vdW-DF-cx run on tetragonal TlSe finished: formation energy = -0.26 eV per atom; vs experimental value: formation enthalpy = -61.3 kJ/mol (298 K)
LAK run on monoclinic La2Ti2O7 in P21 finished: formation energy = -3.65 eV per atom
vdW-DF3-opt2 run on θ-Fe4Al13 in C2/m finished: formation energy = -0.34 eV per atom
HSE06+D3 run on BaFe2Se3 in Pnma finished: formation energy = -1.19 eV per atom
LAK run on hexagonal CsMnBr3 in P63/mmc finished: formation energy = -1.65 eV per atom
HSE run on tetragonal MnGeAs2 in I-42d finished: formation energy = -0.23 eV per atom
rVV10 run on beta-GeS2 in P21/c finished: formation energy = -0.31 eV per atom; vs experimental value: formation enthalpy = -125 kJ/mol (at 298 K, by fluorine bomb calorimetry)
vdW-DF3-opt2 run on ScOs2 in P63/mmc finished: formation energy = -0.38 eV per atom
GGA-PBEsol run on spinel-type K2Hg(CN)4 finished: formation energy = 0.08 eV per atom; vs experimental value: formation enthalpy = -32.2 kJ/mol
vdW-DF-cx run on Cu3Mg(OH)6Cl2 in P-3m1 finished: formation energy = -1.08 eV per atom
r2SCAN, corrected for spin-orbit coupling run on cubic LaRu4Sb12 in Im-3 finished: formation energy = -0.41 eV per atom
HSE run on rock-salt LaN in Fm-3m finished: formation energy = -1.38 eV per atom; vs experimental value: formation enthalpy = -299.4 kJ/mol (298 K)
r2SCAN+D4 run on Rb2Zn3(SeO3)4 in P21/c finished: formation energy = -1.35 eV per atom
revTPSS run on L12 Mn3Ir in Pm-3m finished: formation energy = -0.22 eV per atom
HSE run on trigonal Cs3Bi2Br9 in P-3m1 finished: formation energy = -1.36 eV per atom
SCAN run on tetragonal Pb3O4 in P42/mbc finished: formation energy = -1.04 eV per atom; vs experimental value: formation enthalpy = -171.7 kcal/mol (red lead, 298 K)
optB88-vdW run on Ba3Dy2P4S16 in Pbcn finished: formation energy = -1.28 eV per atom
revPBE+D3 run on AgSbO3 in Fd-3m finished: formation energy = -0.91 eV per atom
PBE+D3 run on scheelite LiLuF4 finished: formation energy = -3.73 eV per atom
r2SCAN, corrected for spin-orbit coupling run on orthorhombic TlTaS3 in Pnma finished: formation energy = -0.93 eV per atom
vdW-DF2 run on trigonal Cs3Bi2I6Cl3 in P-3m1 finished: formation energy = -1.25 eV per atom
GGA-PBE run on AlB2-type HoB2 finished: formation energy = -0.60 eV per atom
r²SCAN run on β-K3AlF6 in I4/m finished: formation energy = -3.44 eV per atom; vs experimental value: K3AlF6 (tetragonal, I41/a): formation enthalpy = -3326.3 kJ/mol (298 K)
GGA-PBE run on Ni3Ti-type HfPd3 finished: formation energy = -0.86 eV per atom; vs experimental value: formation enthalpy = -354 kJ/mol, or -0.917 eV per atom
HSEsol run on orthorhombic K2O2 in Cmce finished: formation energy = -1.09 eV per atom; vs experimental value: formation enthalpy = -494.1 kJ/mol, or -1.28 eV/atom (298.15 K)
LAK run on tetragonal ZrAu2 in I4/mmm finished: formation energy = -0.54 eV per atom
revPBE+D3 run on orthorhombic Ni3B in Pnma finished: formation energy = -0.29 eV per atom; vs experimental value: formation enthalpy = -88.9 kJ/mol (orthorhombic, 298 K)
PBE+D3 run on Ca2CuO3 in Immm finished: formation energy = -2.26 eV per atom
OFR2 run on MoPt2-type VPt2 finished: formation energy = -0.59 eV per atom; vs experimental value: formation enthalpy = -111.6 kJ/mol (direct synthesis calorimetry at 1473 K)
SCAN run on tetragonal HfAu in P4/nmm finished: formation energy = -0.70 eV per atom
PBE0 run on C15 YAl2 finished: formation energy = -0.61 eV per atom; vs experimental value: formation enthalpy = -160 kJ/mol (give or take 0.026, at 298 K, by high-temperature Calvet calorimetry)
r²SCAN run on high-temperature Ru2Ge3 finished: formation energy = -0.32 eV per atom